DFT results

At the PET-MAD-S 1.6 (machine-learned potential) level, hcp Cd (uniaxially strained by +1.5% along [112̄0]) (remark: without LO-TO splitting) shows a top zone-centre optical mode of 92 cm-1.

According to DFT-PBEsol, O₆PbSrZr₂ (I4̄2m) (+1.5% isotropic strain within the (001) plane) (remark: without LO-TO splitting) has a top zone-centre optical mode of 783 cm-1.

At the rev-vdW-DF2 level, ordered W₀.₅Mo₀.₅Te₂ (P6̄m2) (remark: without LO-TO splitting) shows a top zone-centre optical mode of 283 cm-1.

According to MACE-MPA-0 (machine-learned potential), Ba₂O₆TiZr (P4/mmm) (remark: without LO-TO splitting) has a top zone-centre optical mode of 709 cm-1.

At the PBE+D3 level, CdLi₃ (Fm3̄m) (remark: without LO-TO splitting) shows a top zone-centre optical mode of 365 cm-1.

When AlN (F-43m) is measured, the highest zone-centre phonon is 646 cm⁻¹ (film, infrared spectroscopic ellipsometry). At the DFT (LDA) level, AlN (remark: without LO-TO splitting) shows a top zone-centre optical mode of 736 cm-1.

According to DFT-PBEsol, AsB₃Sb₂ (Imm2) (+1.5% biaxial strain in (001), no Poisson relaxation) (remark: without LO-TO splitting) has a top zone-centre optical mode of 644 cm-1.

According to DFT-PBE, HgMgO₄Zn₂ (P3m1) ([0001], [11̄00] shear strain component = +6.75%) (remark: without LO-TO splitting) has a top zone-centre optical mode of 556 cm-1.

According to SevenNet-0+D3(BJ) (machine-learned potential), ordered HgCl₀.₅I₀.₅ (I4mm) (uniaxially strained by +3% along [110]) (remark: without LO-TO splitting) has a top zone-centre optical mode of 234 cm-1.

In experiments on unstrained F3KMg (cubic perovskite, Pm-3m), the highest zone-centre phonon is 498 cm⁻¹ (highest of three infrared-active f1u modes, infrared absorption). According to DFT-PBEsol, perovskite F₃KMg (+1% isotropic strain within the (001) plane) (remark: without LO-TO splitting) has a top zone-centre optical mode of 484 cm-1.

At the DFT-PBE level, Al₂Ga (I4/mmm) (at p = 2.5 GPa) (remark: without LO-TO splitting) shows a top zone-centre optical mode of 292 cm-1.

According to PET-MAD-S 1.6 (machine-learned potential), Mo₅N₈Ti₃ (Pmm2) (remark: without LO-TO splitting) has a top zone-centre optical mode of 579 cm-1.